First-principles data

Compound	Symmetry	Theory	V/N [Å³/atom]	experiment
PbBr2	P42/mnm	GGA-PBEsol	37.3	PbBr2 (Pnma): volume = 30.32 Å³/atom (diffraction)
ordered Si0.5Ge0.5	P-3m1, #164	PET-OMAD-S (machine-learned potential)	21.3	-
ordered W0.5Mo0.5Se2	Cm, #8	rev-vdW-DF2	20.6	-
Li2ClF	P4/mmm, #123	DFT-LDA	12.0	-
GaInO3	R3c, #161	MACE-MPA-0 (machine-learned potential)	11.4	GaInO3 (P63/mmc): volume = 11.42 Å³/atom (diffraction)
Zr3InCN3	P4/mmm	PET-OMat-S (machine-learned potential)	12.6	-
ordered Hf0.5Zr0.5GeO4	I-4m2, #119	GGA-PBE	12.1	-
wurtzite InN	P6_3mc, #186	GGA-PBEsol	15.5	volume = 15.39 Å³/atom (diffraction)
Rh2O3	R-3c	WC	10.5	-
Hg	P6/mmm, #191	PET-OMat-S (machine-learned potential)	32.0	Hg (P21/c): volume = 45.13 Å³/atom (diffraction)
TaV2B6	R-3m, #166	GGA-PBE	8.4	-
Sc3B5P8	Pm	PET-OMat-S (machine-learned potential)	15.0	-
ordered Sn0.5Ge0.5WO5	Pm, #6	GGA-PBE	18.1	-
Bi4Sb2Te9	C2/m, #12	PET-MAD-S 1.6+D3(BJ) (machine-learned potential)	34.4	-
NaLaHf2O6	Imm2	GGA-PBEsol	13.1	-
YSc6AlN8	Fm-3m, #225	PET-MAD-S 1.6 (machine-learned potential)	11.3	-